Computed values

Calculations on Ba6S5 [C2/m] with LAK yield a calculated band gap of 0.0 eV. Calculations on the (010) InAl₃P₂As₂ surface [Cm, #8] (8.0 Å thin film) with N12-SX yield a calculated band gap of 2.0 eV. Calculations on the (112̄0) La₂Ni₂GeSi surface [P6̄m2, #187] (6.1 Å thin film) with HISS yield a calculated band gap of 0.0 eV. With HSE03, we obtain for the (100) surface of Pd6ZnSi [I4/mmm] (6.1 Å film) a calculated band gap of 0.0 eV. With HISS, we obtain for rhombohedral BiI₃ [R3̄, #148] a calculated band gap of 3.3 eV. When it is measured, the optical gap is 1.68 eV (UV-Vis). Calculations on the (110) Ti₂RuAu surface [P4/mmm, #123] (6.4 Å thin film) with HSE06 yield a calculated band gap of 0.0 eV. Calculations on a thin film exposing the (010) face of LuNi (ca. 8 Å thick, outermost lutetium exchanged for scandium) with HSE06 yield a calculated band gap of 0.0 eV. With MS0, we obtain for a thin film exposing the (101̄0) face of CuIn (ca. 11 Å thick, outermost indium exchanged for gold) a calculated band gap of 0.0 eV. Calculations on Ca4GeTe3Se2 [P1] with LDA yield a calculated band gap of 1.7 eV. Calculations on the (001) Rb₃AuSn₄ surface [Pmmn, #59] (13.1 Å thin film) with HSE06 yield a calculated band gap of 0.2 eV. Calculations on the (100) KNaCdSnS₄ surface [I4̄, #82] (13.9 Å thin film) with PBEsol yield a calculated band gap of 1.9 eV. With M06-SX, we obtain for CsRbNa4As2 [Pmm2] a calculated band gap of 0.4 eV. Calculations on the (110) surface of YZr4Ru5 [P4/mmm] (9.2 Å film) with HISS yield a calculated band gap of 0.0 eV. With HSE06, we obtain for a thin film exposing the (101̄0) face of Mn₂AlO₆ (film thickness ~8 Å, plane indexed on the ordered lattice) (remark: doubtful) a calculated band gap of 0.7 eV. With mBEEF, we obtain for Nb₄C₅ [I4/m, #87] a calculated band gap of 0.0 eV. With HSE06, we obtain for Ca2Au2PSb [P3m1] a calculated band gap of 0.0 eV.